With DFT (r2SCAN), we obtain for the TlScS2(0001) surface [P6_3/mmc] an ionization energy of 4.30 eV.
With DFT (r2SCAN), we obtain for VPd15Sn4 [P4/mmm] a largest local moment of 1.68 μ_B, a magnetisation μ_0M of 0.00 T, an abs((N_↑ − N_↓)/(N_↑ + N_↓)) at E_F of 0.00 % and a ferromagnetic stabilization energy relative to the lowest competing magnetic order of -19 meV per magnetic atom.
With DFT (r2SCAN), we obtain for the PdAu3(213) surface [I4/mmm] a surface formation energy of 1.20 J/m².
With DFT (r2SCAN), we obtain for MnRh4Ge2 [R-3m] a magnetization M of 0.00 μB per atom.
Calculations on Ta6W3Mo [P2_1/m] with DFT (r2SCAN) yield a shear modulus μ of 64 GPa and a Young's modulus (Y) of 176 GPa.
Calculations on the (331) surface of zinc-blende BP [F-43m] with DFT (r2SCAN) (remark: may be polar) yield a surface formation energy of 2.42 J/m².
Calculations on MgSiAsP [I2_12_12_1] with DFT (r2SCAN) yield an ion-clamped dielectric constant (r²SCAN) of 8.19.
Calculations on NiAs-type PtSn [P6_3/mmc] with DFT (r2SCAN) yield a V/N of 20.3 Å3/atom. As measured, it has a volume of 19.91 Å³/atom (diffraction).
Calculations on K2Cu(C2O4)2·4H2O [P2_1/c] with a test of r2SCAN+rVV10's magnetic order (no splitting calculated) (remark: not an altermagnet) yield an average altermagnetic spin splitting (HSE06) of 0.000 eV.
With DFT (r2SCAN), we obtain for Y2AuP [Cmcm] a magnetization M of 0.00 μB per atom.
Calculations on CsLuCdTe3 [Cmcm] with hybrid DFT (HSE06) yield a calculated minimum direct band gap of 2.31 eV, a calculated density of 5.86 g/cc and an E_compound − E_competing phases of -8 meV/atom. In experiments on it, the density is 6.106 g/cm³ (orthorhombic, X-ray density).
Calculations on C14 HfAl2 [P63/mmc] with HSE06, intrinsic part, bands filled at 300 K yield a spin-Hall conductivity (SHC) at the HSE06 level of -1001 ħ/e S/cm and a HSE06 spin Hall conductivity with spin polarization parallel to the spin current of 71 ħ/e S/cm.
Calculations on Ag2CdSiSe3S [P1] with DFT (r2SCAN) yield a magnetization M of 0.00 μB per atom.
Calculations on cubic SrSnO3 [Pm-3m] with DFT (r2SCAN) (remark: the crystal is unstable) yield an O2 release energy of 5.97 eV per molecule.
With a test of r2SCAN+U's magnetic order (no splitting calculated), we obtain for MnAsO4 [P2_1/c] (remark: not an altermagnet) an average altermagnetic spin splitting (HSE06) of 0.000 eV.
With HSE06 with spin-orbit coupling, we obtain for Ga8BiAs7 [F-43m] a calculated electronic band gap of 0.33 eV.